[HSE06] lutetium iridium oxide Lu3IrO6 (R-3, #148): calculated direct band gap = 3.97 eV
[r2SCAN] ordered Mg0.625Hg0.375 (P63/mcm, #193): formation energy = -0.23 eV per atom; vs experimental value: formation enthalpy -217 kJ/mol for Mg5Hg3 (298 K, Knudsen effusion mass spectrometry)
[optB86b-vdW] antimony selenide iodide (Pnma, #62): formation energy = -0.29 eV per atom; vs experimental value: formation enthalpy -77.31 kJ/mol (powder, 298 K, electromotive force)
[r²SCAN+rVV10] silver beryllium indium telluride AgBe2InTe4 (I-4, #82): net spin moment = 0.00 μ_B/atom
[PBEsol+DMFT at 600 K, paramagnetic] Na3FeO4 (I-42m), double counting: following, kelvin: 600: maximum persistent local moment μ_loc (one Cartesian component, paramagnetic DMFT) = 2.8 μB, largest DMFT instantaneous local moment m_inst along the spin quantisation axis = 3.04 μB
[r2SCAN] rubidium strontium fluoride (Pm-3m, #221): volumetric mass density = 3.62 g/cm3, formation energy ΔEcp relative to the most competing phases = 78 meV/atom, cohesive energy = 4.65 eV per atom
[r²SCAN+U] Mn3O5 (P2/m): net spin moment = 0.00 μ_B/atom
[rev-vdW-DF2] lithium tin nitride LiSnN (P63mc, #186): net spin moment = 0.00 μ_B/atom
[PBE] Co-Pt compound CoPt (I41/amd, #141): volumetric mass density = 15.58 g/cm3, formation energy ΔEcp relative to the most competing phases = 29 meV/atom, cohesive energy = 5.34 eV per atom, density of states at the Fermi level = 1.21 per eV per atom; vs experimental value: CoPt (P4/mmm): density 15.5 g/cm³ (permanent magnet grade)
[r2SCAN] calcium aluminum thorium oxide CaAl2ThO6 (I-42m, #121): average volume per atom = 10.4 Å³ per atom
[r²SCAN+rVV10 with independent particles and HSE06's gap] NbMo2Te5I (R3m, #160), gap: HSE06, wavelength: 589, thickness: 500: spread of the absorption onset energy E_onset between polarisations = 0.04 eV, absorption coefficient at 589 nm = 39.79 per μm, theoretical maximum solar cell efficiency for a film 500 nm thick = 9.4 %, electronic contribution to the relative permittivity at the independent-particle level = 14.76
[r²SCAN+rVV10] calcium beryllium zinc arsenide CaBeZnAs2 (P3m1, #156): calculated band gap = 0.95 eV
[r²SCAN+U] lead manganese fluoride Pb2MnF6 (Cmce, #64): net spin moment = 0.00 μ_B/atom
[r²SCAN+rVV10] Sr2CaAsN (Imma): volumetric mass density = 4.16 g/cm3, formation energy ΔEcp relative to the most competing phases = 16 meV/atom, cohesive energy = 3.98 eV per atom
[r2SCAN] manganese cobalt boride Mn6CoB6 (Cmmm, #65) (remark: the magnetic order is undecided): largest local moment = 2.69 μB, μ0M = 1.59 T, spin polarization ratio at the Fermi energy (absolute value) = 25 %, FM stabilisation energy against the most favourable competing order = 4 meV per magnetic atom
[PBE] lithium magnesium gallium fluoride LiMgGaF6 (P-31c, #163): average volume per atom = 10.8 Å³ per atom
[r²SCAN+rVV10] OsO2F (C2221, #20): net spin moment = 0.00 μ_B/atom
[HSE06+D3] tungsten disulphide (P63/mmc, #194): calculated direct band gap = 2.40 eV, volumetric mass density = 8.19 g/cm3, formation energy ΔEcp relative to the most competing phases = -911 meV/atom; vs experimental value: smallest direct gap 1.97 eV (roughly, as the A exciton's energy, at an unstated temperature, by spectroscopic ellipsometry, on exfoliated multilayer flakes), density 7.5 g/cm³ (C7)
[r²SCAN+U] MgGeO2 (C2/c): volumetric mass density = 4.11 g/cm3
[r2SCAN] Sc2Fe2C3 (C2/m): largest local moment = 1.52 μB, μ0M = 0.00 T, spin polarization ratio at the Fermi energy (absolute value) = 0.0 %, FM stabilisation energy against the most favourable competing order = -65 meV per magnetic atom
[r²SCAN+U] CaFeGe2O6 (C2/c): net spin moment = 0.00 μ_B/atom
[PBE] Ce-Mg-Al compound CeMg8Al (C2/m, #12): largest local moment = 0.90 μB, μ0M = 0.00 T, spin polarization ratio at the Fermi energy (absolute value) = 0.0 %, FM stabilisation energy against the most favourable competing order = 0.0 meV per magnetic atom
[r2SCAN] sodium tantalum selenide NaTaSe2 (P63/mmc, #194): volumetric mass density = 7.45 g/cm3, formation energy ΔEcp relative to the most competing phases = -10 meV/atom, cohesive energy = 4.62 eV per atom
[r²SCAN+U] iron chromium oxide Fe3Cr3O8 (R-3m, #166): bipolar splitting = 0.08 eV
[r2SCAN] lanthanum cobalt silicide La2Co3Si3 (P4/nmm, #129): net spin moment = 0.21 μ_B/atom
[r²SCAN+rVV10] KYSiSe4 (P212121, #19): formation energy = -1.42 eV per atom
[r2SCAN] La-Ni-Sn compound La3Ni2Sn7 (Cmmm, #65): volumetric mass density = 7.57 g/cm3, formation energy ΔEcp relative to the most competing phases = 54 meV/atom, cohesive energy = 4.27 eV per atom, density of states at the Fermi level = 0.36 per eV per atom
[HSE06] KHPO3F (P21, #4): calculated band gap = 7.44 eV
[r2SCAN] La-Rh-Zn compound LaRhZn2 (Pnma, #62): B0 = 86 GPa
[r²SCAN+rVV10] sodium ditellurite (C2/c, #15): average volume per atom = 14.7 Å³ per atom; vs experimental value: volume 15.02 Å³/atom (diffraction)
[PBE] lithium scandium magnesium silicide LiSc3Mg3Si2 (P-62m, #189): average volume per atom = 19.4 Å³ per atom
[HSEsol] lithium bismuth bromide LiBi4Br5 (Cm, #8): calculated direct band gap = 1.08 eV, volumetric mass density = 5.84 g/cm3, formation energy ΔEcp relative to the most competing phases = 65 meV/atom